First-principles data

Task: estimate the OFR2 result for gupeiite (Fe3Si).
Answer: magnetic moment per atom 1.24 Bohr magnetons per atom
Experimentally, it has a saturation moment per atom of 1.2 μB (DO3, extrapolated to 0 K).

Q: What does rev-vdW-DF2 give for La3Si2 (P4/mbm)?
A: The magnetic moment per atom is 0.00 Bohr magnetons per atom.

Q: What does PBEsol give for calcite-type VBO3 (R-3c, #167)?
A: The magnetic moment per atom is 0.40 Bohr magnetons per atom.
As measured, VBO3 (R-3c) has a net moment of 0.362 μB/atom (from static magnetisation).

Task: estimate the BLYP result for rutile CrO2 (P42/mnm).
Answer: magnetic moment per atom 0.67 Bohr magnetons per atom
Measurements on CrO2 (P42/mnm) find a saturation moment per atom of 0.667 μB (tetragonal, low temperature).

Task: estimate the HSE06+D3 result for monoclinic W18O49.
Answer: magnetic moment per atom 0.00 Bohr magnetons per atom

Task: estimate the B3LYP result for monoclinic CuF2 (remark: in its own antiferromagnetic order).
Answer: magnetic moment per atom 0.00 Bohr magnetons per atom

Task: estimate the PBE result for tetragonal V5Si3 (I4/mcm, #140).
Answer: magnetic moment per atom 0.00 Bohr magnetons per atom

Q: What does revTPSS give for Y5Pb3 (P63/mcm)?
A: The magnetic moment per atom is 0.00 Bohr magnetons per atom.

Task: estimate the LDA result for C14 HfMn2 (P6_3/mmc, #194).
Answer: magnetic moment per atom 0.00 Bohr magnetons per atom

Task: estimate the r2SCANh result for EuZnGeS4 (Fddd).
Answer: magnetic moment per atom 0.50 Bohr magnetons per atom

Task: estimate the PBE result for cubic Pd2HfIn (Fm-3m, #225).
Answer: magnetic moment per atom 0.00 Bohr magnetons per atom

Q: What does optB86b-vdW give for cubic Laves phase GdRh2?
A: The magnetic moment per atom is 2.33 Bohr magnetons per atom.
As measured, it has a saturation moment per atom of 2.343 μB (magnetisation in fields up to 50 kOe).

Q: What does vdW-DF2 give for CuSiO3·H2O dioptase (remark: in its own antiferromagnetic order)?
A: The magnetic moment per atom is 0.00 Bohr magnetons per atom.

Task: estimate the vdW-DF3-opt2 result for tetragonal UAs2 (P4/nmm, #129) (remark: in its own antiferromagnetic order).
Answer: magnetic moment per atom 0.00 Bohr magnetons per atom

Q: What does r2SCAN-L give for rocksalt TiN (Fm-3m, #225)?
A: The magnetic moment per atom is 0.00 Bohr magnetons per atom.

Task: estimate the PBEsol result for hexagonal LaOs2 (P6_3/mmc, #194).
Answer: magnetic moment per atom 0.00 Bohr magnetons per atom